crystal	space group	system	measured	functional	remark	result
cubic Li2VNbO6	Fm-3m, cubic	-	-	r2SCAN meta-GGA	-	calculated smallest direct gap 0.880 eV
monoclinic SnSiSe4	P2, monoclinic	-	-	PBE0	-	calculated smallest direct gap 2.581 eV
trigonal SnBiF	P3m1, trigonal	-	-	PBE+D3(BJ)	-	calculated VBM–CBM gap 0.00 eV
NaAl2NbO6	P4mm	-	-	DFT-LDA	doubtful: it relaxed to a cell whose proportions differ from the given one's by over 8%	hole eff. mass (directional harmonic avg.) 1.488 m_e
orthorhombic Ni4SiGe3	Pmn2_1, orthorhombic	+3% [001] uniaxial strain	-	DFT-LDA	doubtful	lattice constant a 3.288 Å; cell parameter along the b axis 10.53 Å; maximum first-shell bond length around nickel 2.820 Å
hexagonal Ni6SnGeSi	P-6, hexagonal	-	-	MACE-MPA-0 (machine-learned potential)	-	polycrystalline shear modulus in the Voigt-Reuss-Hill approximation 35.66 GPa; Hill-averaged Young's modulus 98.81 GPa; C11 201.3 GPa; C12 138.4 GPa; C13 129.0 GPa; C33 142.7 GPa
cubic CaTiO3	Pm-3m, cubic	input structure: Cmmm, No. 65	CaTiO3 (perovskite, Pnma): formation enthalpy -1661 kJ/mol (298.15 K)	TPSS	doubtful: it includes the strain energy of another functional's geometry	heat of formation -3.16 eV per atom
Li2TaNbO6	C2	-1.5% biaxial strain in the (001) plane	-	DFT (PBE)	-	maximum first-shell bond length around niobium 2.044 Å; out-of-plane strain normal to (001) -0.700 %
InGaNAs	Pm	-0.5% uniaxial strain along [010]	-	DFT (PBEsol)	-	maximum first-shell bond length around gallium 2.126 Å; average transverse strain 0.131 %
tetragonal Al4P3As	P-4m2, tetragonal	+2.25% equibiaxial strain in (001), other strain components zero	-	LDA+SOC	-	hole eff. mass (directional harmonic avg.) 0.307 m_e
monoclinic Sc5AlN6	C2/m, monoclinic	-	-	DFT (PBE)	doubtful: it includes the strain energy of another functional's geometry	heat of formation -1.82 eV per atom
orthorhombic NiSn4	Ccce, orthorhombic	-	-	DFT (PBEsol)	-	heat of formation -0.16 eV per atom
CaTa2O6	P42/mnm	+0.8% biaxial strain in the (100) plane	unstrained CaTa2O6 (phase not stated): band gap 4.0 eV	PBE0@PBE	-	calculated VBM–CBM gap 5.05 eV
Zr2V3N5	R-3m	-	-	DFT (PBE)	-	crystal density 6.670 g cm⁻³; mean nearest-neighbour (NN) spacing 2.143 Å; lattice constant a 3.073 Å; length of lattice vector c 37.01 Å; ⟨dNN⟩ (V site, 6-fold coordination) 2.104 Å
monoclinic Ti2IrPtSi4	Pm, monoclinic	-	-	DFT (PBEsol)	-	crystal density 8.713 g cm⁻³; mean nearest-neighbour (NN) spacing 2.393 Å; lattice constant a 4.646 Å; cell parameter along the b axis 3.810 Å; length of lattice vector c 6.410 Å; conventional unit-cell parameter β 91.02 degrees
siderite (FeCO3)	R-3c, rhombohedral	in the unit cell of MnCO3	-	r2SCAN meta-GGA	-	magnetization M 0.00 μ_B/atom
ScBN2	Cm	-	-	r2SCAN meta-GGA	doubtful: it includes the strain energy of another functional's geometry	heat of formation -0.84 eV per atom
SnWO5	Cm	+1.5% biaxial strain in the (001) plane, other dimensions held	-	r2SCAN meta-GGA	doubtful	hole eff. mass (directional harmonic avg.) 5.791 m_e
8H-ZnS	P63mc	+3% uniaxial strain along [0001]	unstrained ZnS (F-43m): highest zone-centre phonon 276.9 cm⁻¹ (inelastic neutron scattering at room temperature)	r2SCAN meta-GGA	without LO-TO splitting	highest-frequency Γ mode without LO–TO splitting 332 1/cm
tetragonal MgHgS2	P-4m2, tetragonal	in the unit cell of CdHgS2	-	DFT (PBE)	-	incompressibility 40 GPa
orthorhombic InGaAsSb	Pmm2, orthorhombic	(001) in-plane biaxial strain of -1.5%	-	PET-OMAD-S (machine-learned potential)	-	E_strain 2.644 meV per atom; mean in-plane normal stress in the tension-positive convention -1.009 GPa
SbB2As3	Cmc21	at 16 GPa	-	r2SCAN meta-GGA	-	V/N 15.9 Å³ per atom
orthorhombic GeSi3	Pmn2_1, orthorhombic	(010) in-plane biaxial strain of +1.5%	-	DFT (PBEsol)	-	E_strain 5.516 meV per atom; mean in-plane normal stress in the tension-positive convention 2.854 GPa
monoclinic Ga3Se2S	Cm, monoclinic	-	-	PBE+D3(BJ)	-	V/N 23.4 Å³ per atom
rhombohedral IrCu5	R-3m, rhombohedral	-	-	WC	-	near-Fermi-level density of states (DOS, window half-width ≈ 0.2 eV) 0.627 states/eV per atom
B2 RuAl	-	(001) in-plane biaxial strain of -1.2%	-	DFT (PBEsol)	-	near-Fermi-level density of states (DOS, window half-width ≈ 0.2 eV) 0.755 states/eV per atom; mean Fermi velocity ⟨vF⟩ 5.770 10⁵ m/s; E_strain 4.395 meV per atom; mean in-plane normal stress in the tension-positive convention -4.369 GPa
cubic KNaSe	F-43m, cubic	in the unit cell of RbNaSe	-	HSE06@PBE	-	calculated VBM–CBM gap 2.59 eV
α-NaVO3	-	+1% equibiaxial strain in (100), other strain components zero	unstrained NaVO3 (C2/c): band gap 3.1 eV (powder, 295 K, diffuse reflectance)	HSE06 hybrid DFT	-	calculated smallest direct gap 4.845 eV
Zn2P2O7	C2/m	on the lattice of Zn2V2O7	-	PW91	-	calculated VBM–CBM gap 2.73 eV
monoclinic FeNi4	C2/m, monoclinic	+1.6% [100] uniaxial strain	-	EAM (force field)	-	E_strain 1.759 meV per atom; uniaxial stress (tension positive) 3.326 GPa
monoclinic TaNbP2	Pm, monoclinic	-	-	PET-OMAD-S (machine-learned potential)	-	heat of formation -0.43 eV per atom
calcite-type ZnCO3	-	-	-	GW (G₀W₀@PBE)	-	calculated smallest direct gap 7.317 eV